Calculated properties

BiCoS3 (space group P4mm), -1% uniaxial strain along [001] by LDA -> volume per atom 18.8 Å3/atom
In2AlN2As (space group P3m1) by revTPSS -> D(E) averaged from about 0.2 eV below to about 0.2 eV above E_F 0.243 states/eV per atom
purple plague (AuAl2) (space group Fm-3m) by PBEsol -> volume per atom 18.1 Å3/atom; vs measured: volume 18.00 Å³/atom (diffraction)
CrFe2Co2Ni7 (space group P-4m2) by PBEsol -> E_f -0.03 eV atom⁻¹
Bi3Sb2Te5 (space group R-3m), +1% uniaxial deformation along [0001] by PBEsol -> mean lateral strain ε_lat -0.302 %
Al7P2As5 (space group R3m) by PBE -> ε_s 11.2
IrNiC (space group Fdd2) by PBE -> net magnetization 0.00 Bohr magnetons per atom
Cu4GeSiO8 (space group I-4) by PBEsol -> E_f -1.14 eV atom⁻¹
Ruddlesden-Popper Sr2TiO4 (space group I4/mmm), at 10 GPa by PBEsol (remark: without LO-TO splitting) -> highest phonon wavenumber at q = 0 (without LO–TO splitting) 628 1/cm; vs measured: Sr2TiO4 (I4/mmm) at ambient pressure: highest zone-centre phonon 578 cm⁻¹ (powder, Raman)
BaSrF2Cl2 (space group R-3m) by PET-MAD-S 1.6 (machine-learned potential) -> G_Hill 8.43 GPa, Hill Young's modulus E_H 23.14 GPa, elastic constant C11 48.24 GPa, elastic constant C12 31.64 GPa, elastic constant C13 25.58 GPa, elastic constant C33 28.71 GPa
Ca8MnGe2O14 (space group Imm2) by r2SCAN -> largest atomic spin magnetic moment 2.790 μ_B
Rb5Cl4I (space group P4/mmm), lattice fixed to that of Cs5Cl4I by PET-OMAD-S (machine-learned potential) -> lowest q = 0 optical phonon frequency ν_opt (minus sign if imaginary) -27.34 1/cm
SrZrO3 (space group R3m) by PBEsol -> volume per atom 14.2 Å3/atom; vs measured: SrZrO3 (Pnma): volume 13.79 Å³/atom (diffraction)
Pb3Ti2O7 (space group I4/mmm) by LAK -> calculated bandgap energy 2.03 eV
cubic perovskite RbMgF3 by PBEsol -> volume per atom 13.4 Å3/atom
MgPbB4C4 (space group P2/m) by r2SCAN -> D(E) averaged from about 0.2 eV below to about 0.2 eV above E_F 0.096 states/eV per atom
Ta3VW2N6 (space group Pmm2), +1.5% biaxial strain in the (001) plane by r2SCAN -> volume per atom 10.5 Å3/atom
Sb2Te3 (space group R-3m), biaxially strained by -1.5% in the (0001) plane by PBE+D3(BJ) -> lowest q = 0 optical phonon frequency ν_opt (minus sign if imaginary) 51.68 1/cm
B2 LaCd by SevenNet-0 (machine-learned potential) -> G_Hill 7.19 GPa, Hill Young's modulus E_H 20.44 GPa, elastic constant C11 47.17 GPa, elastic constant C12 42.14 GPa, elastic constant C44 14.01 GPa, VRH Poisson's ratio 0.422
GaY2N3 (space group P3m1) by MACE-MPA-0 (machine-learned potential) -> elastic constant C44 48.28 GPa, VRH Poisson's ratio 0.376, longitudinal sound velocity v_l (polycrystalline) 5.149 km s⁻¹, aggregate shear-wave velocity V_S 2.293 km s⁻¹, θ_D from the mean sound velocity 303.9 K
GeBi2S4 (space group R-3m) by LDA (remark: doubtful: it relaxed to a cell whose proportions differ from the given one's by over 8%) -> elastic constant C44 9.98 GPa, VRH Poisson's ratio 0.403, longitudinal sound velocity v_l (polycrystalline) 3.275 km s⁻¹, aggregate shear-wave velocity V_S 1.320 km s⁻¹, θ_D from the mean sound velocity 160.5 K
HfZr3O8 (space group Pmm2), biaxially strained by +1% in the (100) plane by PBEsol -> first-shell Zr bond distance (max.) 2.084 Å, strain perpendicular to the (100) plane -0.769 %
Zn2TiMnO6 (space group P4/mmm), lattice fixed to that of Cd2TiMnO6 by PBE -> largest atomic spin magnetic moment 2.646 μ_B
CaCdZn6S8 (space group P-42m) by PBE -> calculated bandgap energy 1.87 eV